Simulation summary

At the PBEsol level, CrRhPd6 [P4/mmm] (remark: doubtful) shows a magnetic moment of 0.00 μ_B/atom.

At the HSE06 level, Dy2S2Te [I4/mmm] (on the lattice of Ce2S2Te) shows a magnetic moment of 2.00 μ_B/atom.

At the r2SCAN level, Nb<sub>2</sub>MnSe<sub>4</sub> [#12] (↑↓↑↓ spin stacking of (001) planes) shows a magnetic moment of 0.00 μ_B/atom.

At the PBEsol+SOC level, Li<sub>5</sub>IrO<sub>4</sub> [#12] shows a magnetic moment of 0.08 μ_B/atom.

According to PBEsol, TiCo4Pt [F-43m] has a magnetic moment of 0.91 μ_B/atom.

At the SOGGA level, Ru<sub>6</sub>CoNi<sub>3</sub> [#99] (remark: doubtful) shows a magnetic moment of 0.10 μ_B/atom.

At the HSEsol level, Co<sub>2</sub>Ag<sub>2</sub>Rh<sub>3</sub> [#8] (remark: doubtful: the cell isn't fully relaxed) shows a magnetic moment of 1.05 μ_B/atom.

At the LDA+U level, KRbU2O6 [Fm-3m] (+2% uniaxial strain along [111]) shows a magnetic moment of 0.20 μ_B/atom.

At the r2SCAN level, Sc3CoIn2 [P4/mmm] (at 5 GPa) shows a magnetic moment of 0.07 μ_B/atom.

According to LDA, K<sub>2</sub>MnCl<sub>4</sub>Br<sub>2</sub> [#139] (under uniaxial strain of +1.2% in the [001] direction) has a magnetic moment of 0.33 μ_B/atom.

At the PBEsol level, Co<sub>2</sub>NiPd [#11] shows a magnetic moment of 1.10 μ_B/atom.

According to PBEsol, LaMnSiN [#129] (↑↓↑↓ spin stacking of (001) planes) has a magnetic moment of 0.00 μ_B/atom.

According to r2SCAN+rVV10, WCr<sub>2</sub>PtC [#123] ((001)-plane biaxial strain: -0.5%) has a magnetic moment of 0.00 μ_B/atom.

At the LDA level, Eu2H3Cl [P-3m1] (+2.4% biaxial strain in the (0001) plane, other dimensions held) shows a magnetic moment of 2.33 μ_B/atom.

According to r2SCAN+D3(BJ), C<sub>10</sub>H<sub>2</sub>CuF<sub>12</sub>O<sub>4</sub> [#2] (under 4 GPa) has a magnetic moment of 0.03 μ_B/atom.

At the r2SCAN level, Fe<sub>5</sub>CoSi<sub>2</sub> [#115] shows a magnetic moment of 1.52 μ_B/atom.

According to PBEsol, MnCoNi<sub>6</sub> [#25] (under uniaxial strain of +1.5% in the [001] direction) has a magnetic moment of 1.05 μ_B/atom.

According to PBEsol, Fe7Ge [I4/mmm] has a magnetic moment of 1.82 μ_B/atom.

According to PBEsol, CoNi4 [R-3m] has a magnetic moment of 0.83 μ_B/atom.

At the r2SCAN level, La<sub>3</sub>FeAl<sub>2</sub>O<sub>9</sub> [#65] (under uniaxial strain of -1.6% in the [010] direction) shows a magnetic moment of 0.33 μ_B/atom.

According to HSE06, Mg<sub>2</sub>VO<sub>3</sub> [#71] (under uniaxial strain of +1% in the [010] direction) has a magnetic moment of 0.00 μ_B/atom.

According to HSE06, Li<sub>4</sub>RuO<sub>4</sub> [#87] has a magnetic moment of 0.32 μ_B/atom.

According to rVV10, C12H20CoN2O12 [C2/m] has a magnetic moment of 0.06 μ_B/atom.

At the HSE06 level, EuCo4P3 [P4/mmm] (-1% biaxial strain in the (001) plane) shows a magnetic moment of 0.87 μ_B/atom.

At the rVV10 level, NbMn2Te6 [C2/m] (-0.8% biaxial strain in the (010) plane) shows a magnetic moment of 0.45 μ_B/atom.

At the TM level, Mn2PtCu8 [C2/m] (remark: not the ground state) shows a magnetic moment of 0.72 μ_B/atom.

At the r2SCAN level, CeCu3B [Pm-3m] (lattice fixed to that of CeRh3B) (remark: doubtful) shows a magnetic moment of 0.29 μ_B/atom.

At the PBEsol+SOC level, Mg<sub>2</sub>Pt<sub>9</sub>Ir [#123] (remark: doubtful) shows a magnetic moment of 0.08 μ_B/atom.

At the HSE06 level, Ag<sub>3</sub>Mn<sub>3</sub>VS<sub>8</sub> [#166] ((0001)-plane biaxial strain: +0.75%) shows a magnetic moment of 0.87 μ_B/atom.

According to SOGGA, Sr2FeZnO6 [Fm-3m] has a magnetic moment of 0.40 μ_B/atom.

According to HISS, AlCrRh4Ga2 [P4/mmm] has a magnetic moment of 0.02 μ_B/atom.

According to r2SCAN, Heusler TaCo<sub>2</sub>Al ((110)-plane biaxial strain: -2%) has a magnetic moment of 0.50 μ_B/atom. When unstrained TaCo2Al (Fm-3m) is measured, the saturation moment per atom is 0.375 μB.